{"compound": "Mg3 P2 Pd1", "space_group": "P-4m2", "method": "DFT-r2SCAN", "density [g/cm³]": 3.70, "energy above competing phases [meV/atom]": 129, "cohesive energy [eV/atom]": 3.32}
{"compound": "As2 Mg1 Sn1", "space_group": "P-4m2", "method": "r²SCAN+rVV10", "shear modulus [GPa]": 25, "Young's modulus [GPa]": 64}
{"compound": "B1 C1 Li1", "space_group": "P63/mmc", "system": "temperature: 300", "method": "DFT-r2SCAN", "lattice thermal conductivity in its best direction at 300 K by the Boltzmann equation in r2SCAN [W/(m K)]": 128.89, "mean lattice thermal conductivity with one isotope of each element at 300 K by the Boltzmann equation in r2SCAN [W/(m K)]": 107.86, "share of the heat-carrying phonons' scattering that is by four-phonon collisions at 300 K by the Boltzmann equation in r2SCAN [%]": 11.3, "free path beyond which half of the heat is carried at 300 K by the Boltzmann equation in r2SCAN [nm]": 41.2, "lattice thermal conductivity along a at 300 K by the Boltzmann equation in r2SCAN [W/(m K)]": 128.89, "lattice thermal conductivity along b at 300 K by the Boltzmann equation in r2SCAN [W/(m K)]": 128.89}
{"compound": "C10 Cs6 K4 Pd3 Pt2", "space_group": "C2/m", "method": "DFT-r2SCAN", "computed band gap [eV]": 1.6}
{"compound": "K1 Na1 Si2", "space_group": "I41/acd", "method": "DFT-HSE06", "computed least direct gap [eV]": 1.53}
{"compound": "Cs2Rb4O", "space_group": "I4/mmm", "system": "(103) surface", "method": "DFT-r2SCAN", "surface energy [J/m²]": 0.1}
{"compound": "Al1 B12 Mg3 Ti2", "space_group": "P6mm", "method": "DFT-r2SCAN", "net moment [μB per atom]": 0.0}
{"compound": "Ag2 Mn1 Ni1 O4", "space_group": "P2/m", "system": "temperature: 300", "method": "r²SCAN+U", "remark": "without scattering by spins", "lattice thermal conductivity in its best direction at 300 K by the Boltzmann equation in r2SCAN+U [W/(m K)]": 27.39, "mean lattice thermal conductivity with one isotope of each element at 300 K by the Boltzmann equation in r2SCAN+U [W/(m K)]": 23.13, "lattice thermal conductivity along a at 300 K by the Boltzmann equation in r2SCAN+U [W/(m K)]": 16.30, "lattice thermal conductivity along b at 300 K by the Boltzmann equation in r2SCAN+U [W/(m K)]": 24.23, "lattice thermal conductivity along c at 300 K by the Boltzmann equation in r2SCAN+U [W/(m K)]": 26.61}
{"compound": "γ-FeO(OH)", "space_group": "Cmc21", "method": "r²SCAN+rVV10", "volume [Å³ per atom]": 9, "experiment": "volume = 9.31 Å³/atom (diffraction)"}
{"compound": "Al2 B6 Zn1", "space_group": "P6/mmm", "system": "(0001) slab", "method": "r²SCAN+rVV10", "surface energy [J/m²]": 1.3}
{"compound": "Cr5 Na9 O10", "space_group": "P-3m1", "system": "wavelength: 633, thickness: 10", "method": "r²SCAN, from the optical spectrum", "plasma energy of the free electrons [eV]": 3.29}
{"compound": "Al1 C2 N1 Si2", "space_group": "P63mc", "system": "temperature: 300", "method": "DFT-HSE06", "lattice thermal conductivity along c at 300 K by the Boltzmann equation in HSE06 [W/(m K)]": 206.86}
{"compound": "La3 Si8 Th1", "space_group": "P6/mmm", "method": "phonons alone in r²SCAN, at 300 K", "mean free path of electrons at 300 K in r2SCAN [nm]": 3.6}
{"compound": "Hg1 Po1", "space_group": "Pnnm", "method": "r²SCAN+rVV10", "shear modulus [GPa]": 8, "Young's modulus [GPa]": 21}
{"compound": "Na4 O1 Pd2", "space_group": "C2/c", "system": "(061) slab", "method": "DFT-PBEsol", "surface energy [J/m²]": 0.3}
{"compound": "Cs4 Sb2 Zn1", "space_group": "R-3m", "method": "an optimally tuned hybrid (PBE-based)", "tuned share of exact exchange at short range [%]": 26.9, "spread of the Wannier function that it's tuned on [Å²]": 5.21}
{"compound": "La1 Se2 Tl1", "space_group": "R-3m", "method": "r²SCAN+rVV10", "volume [Å³ per atom]": 32}
{"compound": "Li2 N2 O1 U1", "space_group": "P4/mmm", "method": "DFT-r2SCAN", "volume [Å³ per atom]": 13}
{"compound": "Ge2 Nb2 V1", "space_group": "P4/mbm", "method": "DFT-PBEsol", "volume [Å³ per atom]": 16}
{"compound": "Nb1 Ni4 P16", "space_group": "C2/c", "method": "r²SCAN+rVV10", "volume [Å³ per atom]": 15}
{"compound": "K5InSe4", "space_group": "Pbca", "system": "(210) surface", "method": "r²SCAN+rVV10", "ionization potential [eV]": 3.4}
{"compound": "Hg1 O18 W6", "space_group": "P6", "system": "temperature: 300", "method": "DFT-HSE06", "lattice thermal conductivity in its best direction at 300 K by the Boltzmann equation in HSE06 [W/(m K)]": 8.75, "mean lattice thermal conductivity with one isotope of each element at 300 K by the Boltzmann equation in HSE06 [W/(m K)]": 5.03, "share of the heat-carrying phonons' scattering that is by four-phonon collisions at 300 K by the Boltzmann equation in HSE06 [%]": 4.9, "free path beyond which half of the heat is carried at 300 K by the Boltzmann equation in HSE06 [nm]": 12.5, "lattice thermal conductivity along a at 300 K by the Boltzmann equation in HSE06 [W/(m K)]": 3.13, "lattice thermal conductivity along b at 300 K by the Boltzmann equation in HSE06 [W/(m K)]": 3.13}
{"compound": "F6 Rb3 Sb1", "space_group": "P21/c", "method": "r²SCAN+rVV10", "density [g/cm³]": 3.95, "energy above competing phases [meV/atom]": 87, "cohesive energy [eV/atom]": 3.83}
{"compound": "Ba1 S7 Tl4", "space_group": "Pmn21", "method": "r²SCAN+rVV10", "computed Kane energy of the transition across the least direct gap [eV]": 1.61}